1. O4 Sr2 V1 in I4/mmm, no. 139: r2SCANh theoretical band gap 1.71 eV
2. Na4 O3 Sn1 in Cc, no. 9: HSEsol formation energy -1.43 eV per atom
3. Br3 Cu1 K2 (001) in Pnma, no. 62: r2SCAN surface energy 0.21 J/m²
4. Cu1 Si2 Y1 (150) in Cmcm, no. 63: r2SCAN work function 4.08 eV
5. Mg1 O5 Zn4 in P3m1, no. 156: r2SCAN with the gap of HSE06, with independent particles film's extinction coefficient k at 633 nm 0.00, film's refractive index n at 633 nm 1.93
6. Ga1 Nb1 Os2 (331) in Fm-3m, no. 225: r2SCAN work function 4.50 eV
7. B2 W3 in I41/amd, no. 141: r2SCAN volume 11.5 Å³ per atom
8. Pt1 Te1 in R-3m, no. 166: anisotropic Eliashberg theory in r2SCAN superconducting temperature by anisotropic Eliashberg theory in r2SCAN 0.2 K [measured: superconducting temperature = 0.57 K (by resistivity, susceptibility and heat capacity, on single crystals)]